Computed values

Calculations on TiGe₂ (titanium digermanide) (Immm) with RPBE yield a density of states at the Fermi energy of 0.614 states/eV per atom and a Fermi-surface average of vF of 5.493 10⁵ m/s.
With PET-OMat-S (machine-learned potential), we obtain for KRu4O8 (I4/m) (+1% uniaxial strain along [001]) an atomic volume of 12.2 Å³/atom. In experiments on unstrained KRu4O8 (I4/m), the volume is 11.75 Å³/atom (diffraction).
With r2SCAN, we obtain for cubic Pb₂MgTeO₆ (+1% (001) biaxial strain) (remark: without LO-TO splitting) a highest-frequency Γ mode without LO–TO splitting of 768 cm-1. Experiment gives unstrained Pb2MgTeO6 (Fm-3m) a highest zone-centre phonon of 761 cm⁻¹ (powder, Raman).
With LDA, we obtain for AlBAs2 (R3m) (on the lattice of AlBP2) a C33 of 338.0 GPa, a C44 of 38.57 GPa, a ν_VRH of 0.339, a vL (polycrystal) of 6.775 km s⁻¹, a transverse elastic wave velocity in the polycrystal of 3.341 km s⁻¹ and a θD^el of 446.9 K.
With PBEsol, we obtain for FePt2Au (P4/mmm) (remark: not the ground state) a frequency of the lowest Γ-point optical mode (negative values denote imaginary frequencies) of 98.44 cm-1.
Calculations on Zn8S4Se3Te (P3m1) with B3LYP yield a calculated energy band gap of 1.56 eV.
With PBE, we obtain for Sc₂Zn₂O₅ (P6₃/mmc) a hole effective mass (harmonic mean over directions) of 0.861 m_0.
With HSE06@PBE, we obtain for ordered Hf₀.₂₅Zr₀.₇₅S₂ (Amm2) a calculated min. direct gap of 2.021 eV.
With LDA, we obtain for PtZrGe (F4̄3m) a hole effective mass (harmonic mean over directions) of 0.404 m_0, an isotropic shear modulus μ (Hill approximation) of 67.46 GPa, an E_VRH of 178.4 GPa, a C11 of 234.7 GPa and a C12 of 134.0 GPa.
Calculations on 1T-titanium diselenide (at 4 GPa) with LDA (VWN) yield an electronic DOS in a window of about ±0.2 eV centered on the Fermi energy of 0.332 states/eV per atom and a Fermi-surface average of vF of 4.658 10⁵ m/s.
With HSE06@PBE, we obtain for a two-dimensional (2D) nanosheet of GaIn₂Se₃ a valence band maximum below the vacuum level of 6.26 eV.
With PBE, we obtain for Al₂ScP₃ (P6̄m2) a unit cell dimension a of 3.626 angstrom, a cell length c of 9.041 angstrom, a calculated density of 3.095 g cm⁻³ and a ⟨dNN⟩ of 2.548 angstrom.
With PBEsol, we obtain for NbTaS₅ (Pm) (remark: doubtful: it includes the strain energy of another functional's geometry) a heat of formation of -0.65 eV per atom.
With r2SCAN, we obtain for cubic K2TeBr6 (Fm-3m) an electron band mass of 0.39 m_0.
With HSE06@PBE, we obtain for Ag5PS4Cl2 (Amm2) (-1.6% biaxial strain in the (010) plane) a calculated energy band gap of 2.52 eV. Experimentally, unstrained Ag5PS4Cl2 (Amm2) has an optical gap of 2.71 eV (at room temperature, by diffuse reflectance).
With PBEsol, we obtain for GeSi3 (P-3m1) an atomic volume of 20.7 Å³/atom.
With AM05, we obtain for Zr₂PbBaO₆ (I4mm) ([100] axis strained by +1%, remaining dimensions unchanged) a calculated energy band gap of 3.19 eV.
With MACE-MPA-0 (machine-learned potential), we obtain for AlGaNAs (P3m1) an atomic volume of 16.2 Å³/atom.
Calculations on AgCl (silver chloride) (P6₃mc) with PBEsol yield a frequency of the lowest Γ-point optical mode (negative values denote imaginary frequencies) of 14.42 cm-1.
Calculations on ordered Sn₀.₂₅Si₀.₇₅C (P4̄3m) (-1.6% uniaxial strain parallel to [111]) with GFN1-xTB (tight binding) yield a calculated min. direct gap of 2.012 eV.
With PBEsol, we obtain for ordered In₀.₅Ga₀.₅N (P3m1) (+1.2% (0001) biaxial strain) (remark: doubtful: the gap is so narrow that the bands may be inverted) an electron band mass of 0.04 m_0.
Calculations on ordered PtGe₀.₄Si₀.₆ (P4/mmm) with PBE yield a calculated energy band gap of 0.00 eV.
With PBE, we obtain for Tl₃ClBr₂ (P6̄m2) (-1.2% (0001) biaxial strain) an electron band mass of 0.29 m_0.
Calculations on Al₄Te₂SeS (P3m1) (at 8 GPa) with LDA yield an atomic volume of 22.3 Å³/atom.
Calculations on a two-dimensional (2D) nanosheet of GeSb₂Se₂Te₂ (biaxially strained in plane by -1.5%) with RPBE yield a calculated min. direct gap of 0.750 eV.
Calculations on Al₃NiPt (P3m1) with PBE (remark: without LO-TO splitting) yield a highest-frequency Γ mode without LO–TO splitting of 369 cm-1.
Calculations on ordered Sn₀.₅Si₀.₅O₂ (F4̄3m) with PBE0@PBE yield a calculated min. direct gap of 5.665 eV.
With GW (G0W0@PBE), we obtain for ZnO (zinc oxide) (F4̄3m) a calculated energy band gap of 1.54 eV. Measurements on it find a band gap of 3.27 eV (zinc blende).
With r2SCAN, we obtain for TaNbO5 (Pmn21) (-3% uniaxial strain along [001]) an atomic volume of 13.8 Å³/atom.
Calculations on ordered NbAs₀.₅P₀.₅ (Cm) with PBEsol yield an electronic DOS in a window of about ±0.4 eV centered on the Fermi energy of 0.268 states/eV per atom.
Calculations on CsRbSnCl6 (F-43m) with r2SCAN (remark: doubtful: it includes the strain energy of another functional's geometry) yield a heat of formation of -1.76 eV per atom.
With SevenNet-0 (machine-learned potential), we obtain for W8CoPtSi2 (P422) a bulk elastic modulus of 269 GPa.